When Cd0.8Zn0.2O (alloy, Fm-3m) is measured, the optical gap is 2.52 eV (film, Optical gap). With PBEsol, we obtain for Cd$_4$ZnO$_5$ (R3m) (pressurized to 4 GPa) a theoretical VBM–CBM gap of 0.00 eV. Calculations on In5AsSb4 (R-3m) with vdW-DF2 (remark: doubtful: it includes the strain energy of another functional's geometry) yield a ΔE$_f$ of 0.18 eV atom⁻¹.